DFT results

At the r2SCAN+rVV10 level, NaZrHO2 in P4mm (remark: without LO-TO splitting) shows a highest phonon wavenumber at q = 0 (without LO–TO splitting) of 1492 cm-1.

According to r2SCAN, copper(I) bromide in Fm-3m (remark: without LO-TO splitting) has a highest phonon wavenumber at q = 0 (without LO–TO splitting) of 34 cm-1. In the lab, CuBr (F-43m) shows a highest zone-centre phonon of 138 cm⁻¹ (single crystal, 80 K, Raman).

At the r2SCAN+rVV10 level, CaI3(SCN) in P21 (remark: without LO-TO splitting) shows a highest phonon wavenumber at q = 0 (without LO–TO splitting) of 2170 cm-1.

According to r2SCAN+rVV10, NaAlI4 in I-4 (remark: without LO-TO splitting) has a highest phonon wavenumber at q = 0 (without LO–TO splitting) of 337 cm-1.

At the r2SCAN+rVV10 level, alpha-PbSnF4 in P4/nmm (remark: without LO-TO splitting) shows a highest phonon wavenumber at q = 0 (without LO–TO splitting) of 438 cm-1.

According to r2SCAN+rVV10, LiLuTe2 in P3m1 (remark: without LO-TO splitting) has a highest phonon wavenumber at q = 0 (without LO–TO splitting) of 342 cm-1.

At the r2SCAN+rVV10 level, KNaTi2O5 in Cm (remark: without LO-TO splitting) shows a highest phonon wavenumber at q = 0 (without LO–TO splitting) of 898 cm-1.

According to r2SCAN+rVV10, rock-salt NaF in Fm-3m (remark: without LO-TO splitting) has a highest phonon wavenumber at q = 0 (without LO–TO splitting) of 273 cm-1. Experiment gives NaF (Fm-3m) a highest zone-centre phonon of 250.5 cm⁻¹.